At the SevenNet-l3i5 (machine-learned potential) level, W2MoSi6 in C2/m, no. 12 (uniaxial ε_[001] = +2.4%, ε⊥ = 0) shows an energy relative to the unstrained cell of 6.872 meV/atom and a uniaxial stress, positive in tension of 6.592 GPa.

At the r2SCAN meta-GGA level, In2Ga3Al3N8 in Pm (Pm order with 43% unlike pairs) shows a density of 5.449 g/cm³, a mean distance to the nearest neighbour of 1.934 Å, a lattice constant a of 5.608 Å, a lattice constant b of 3.238 Å, a lattice constant c of 10.60 Å and a β of the conventional cell of 90.01 °.

At the r2SCAN meta-GGA level, ZnSnSSe in Amm2, no. 38 (at 6 GPa) shows a volume of 20.2 Å³/atom.

According to GGA-PBEsol, PbFe2TiO6 in R3, no. 146 has a calculated band gap of 0.73 eV.

According to SevenNet-0+D3(BJ) (machine-learned potential), SbTaBr8 in P2/m, no. 10 (remark: without LO-TO splitting) has a highest zone-center phonon frequency of 229 cm-1.

At the GGA-PBEsol level, InGaO3 in R32 shows a volume of 11.2 Å³/atom. As measured, InGaO3 (P63/mmc) has a volume of 11.42 Å³/atom (diffraction).

At the MACE-MPA-0 (machine-learned potential) level, AsMn2SbO6 in R3m shows a volume of 13.5 Å³/atom.

At the MACE-MPA-0 (machine-learned potential) level, Mg4ZnSe5 in I4/m shows a formation energy of -1.08 eV/atom.

According to MACE-MPA-0 (machine-learned potential), MgIn4P4O in P-43m, no. 215 has a lowest optical phonon at the zone centre (negative if imaginary) of -99.14 cm⁻¹.

At the r2SCAN+rVV10 level, 1T-SnSe2 (remark: without LO-TO splitting) shows a highest zone-center phonon frequency of 254 cm-1.

According to GGA-PBEsol, Mg3ZnGe2Si2N8 in P1 has a mean electron effective mass of 0.29 m_e.

At the PET-OMAD-S (machine-learned potential) level, TiSiC2 in P63mc, no. 186 (+3% biaxial strain parallel to (0001)) shows an energy relative to the unstrained cell of 18.36 meV/atom and a mean in-plane stress, positive in tension of 7.530 GPa.

At the rev-vdW-DF2 level, Pb3GeO4 in Cm, no. 8 (at the lattice parameters of Sn3GeO4) shows a mean distance to the nearest neighbour of 2.150 Å and a mean distance from the Pb site to its 4 nearest neighbours of 2.372 Å.

At the GGA-PBEsol level, Ti3C2Ge MAX phase (+1.5% (0001) biaxial strain, out-of-plane dimension fixed) (remark: without LO-TO splitting) shows a highest zone-center phonon frequency of 658 cm-1. As measured, unstrained Ti3C2Ge (P63/mmc) has a highest zone-centre phonon of 664 cm⁻¹ (highest Raman-active mode, A1g, Raman spectroscopy).

According to GW (G0W0 from PBE), wurtzite InP in P63mc, no. 186 (at 1 GPa) has a calculated band gap of 1.17 eV. In experiments on InP (P63mc), the band gap is 1.42 eV (nanostructure, 300 K, photoluminescence).

At the GW (G0W0 from PBE) level, MgPbS2 in Pmmn, no. 59 (+2% strain applied along the [100] axis) shows a calculated band gap of 1.79 eV.

According to MACE-MPA-0 (machine-learned potential), Ba2AlTaO6 in P4/mmm, no. 123 (-1% biaxial strain parallel to (001)) has a volume of 13.3 Å³/atom.

At the HSEsol level, Al2Ge2O5 in P-3m1 shows a calculated smallest direct gap of 1.025 eV.

At the GGA-PBEsol level, CoAl2O4 in Fd-3m, no. 227 (remark: not the ground state) shows a volume of 9.4 Å³/atom.

According to PBE0, AgFeC2O6 in R-3, no. 148 (-2% strain applied along the [0001] axis) (remark: not the ground state) has a calculated band gap of 3.04 eV.

At the GGA-PBEsol level, CdPtF6 in R-3m shows a lowest optical phonon at the zone centre (negative if imaginary) of -51.54 cm⁻¹.

According to PET-MAD-S 1.6+D3(BJ) (machine-learned potential), Ba3Y2S6 in I4/mmm, no. 139 has a volume of 30.1 Å³/atom.

According to GGA-PBE, MgMnOS in Cm, no. 8 (+1.2% strain applied along the [100] axis) has a net magnetic moment of 0.00 μB/atom.

According to DFT-LDA, Ge4N4OS in Cm, no. 8 (uniaxial ε_[010] = +2%, ε⊥ = 0) has a mean electron effective mass of 0.29 m_e.